Computed values

WAlO<sub>4</sub> (C2/m) (biaxial ε<sub>∥</sub> = -1%, (010) plane) was studied in HSE06, where its unit cell dimension a equals 9.005 Å, its cell length b equals 5.743 Å, its c-axis lattice parameter equals 4.507 Å, its mass per unit volume equals 7.838 g/cm^3, its ⟨d<sub>NN</sub>⟩ equals 1.880 Å and its min. W–1NN distance equals 1.886 Å. Experiment gives WAlO4 (C2/m) a = 9.069, b = 5.705, c = 4.541 Å (X-ray diffraction, on the paper's own axes). Experiment gives unstrained WAlO4 (C2/m) a density of 7.69 g/cm³ (single crystal).
Within PET-MAD-S 1.6 (machine-learned potential), InAlTe3 (Cc) (remark: without LO-TO splitting) is found to have a highest-frequency Γ mode without LO–TO splitting of 346 cm⁻¹.
Within GW (G₀W₀@r2SCAN), ZrTi<sub>2</sub>Ni<sub>3</sub>Si<sub>3</sub> (P3m1) is found to have a calculated band gap of 1.3 eV.
Within HSE06, Li2CdSnS4 (I-42m) (+3% biaxial strain in the (001) plane, other dimensions held) is found to have a calculated lowest direct bandgap of 2.766 eV. When unstrained Li2CdSnS4 (orthorhombic, Pmn21) is measured, the band gap is 3.26 eV.
Within PET-OMat-S (machine-learned potential), Al4NPSbAs (I-4) is found to have an atomic volume of 20 Å3/atom.
B<sub>2</sub>Al<sub>4</sub>P<sub>3</sub>As<sub>3</sub> (P3m1) was studied in PBEsol (remark: doubtful: the gap is so narrow that the bands may be inverted), where its hole eff. mass (directional harmonic avg.) equals 0.330 m0.
Within r2SCAN, SrZnSi (I41md) is found to have a formation enthalpy of -0.4 eV per atom.
Within PBEsol, MgSc<sub>2</sub>Hf (P4/mmm) is found to have a Debye temperature from elastic wave velocities of 303.0 K.
Si<sub>4</sub>GeSn<sub>3</sub> (Cm) was studied in r2SCAN (remark: without LO-TO splitting), where its highest-frequency Γ mode without LO–TO splitting equals 418 cm⁻¹.
Within GW (G₀W₀@r2SCAN), NaAg<sub>2</sub>ScCl<sub>6</sub> (R3) is found to have a calculated band gap of 5.2 eV.
V<sub>2</sub>S<sub>3</sub>Te (P3m1) was studied in r2SCAN+rVV10+SOC, where its density of states within about 0.2 eV of the Fermi energy equals 0.503 states/eV per atom, its maximum local spin moment equals 1.418 μ_B and its maximum on-site orbital magnetic moment (absolute value) equals 0.026 μ_B.
GeSn<sub>2</sub>S<sub>2</sub>Se<sub>4</sub> (P3m1) (in the NbSn<sub>2</sub>S<sub>2</sub>Se<sub>4</sub> lattice) was studied in HSE06, where its calculated band gap equals 0.6 eV.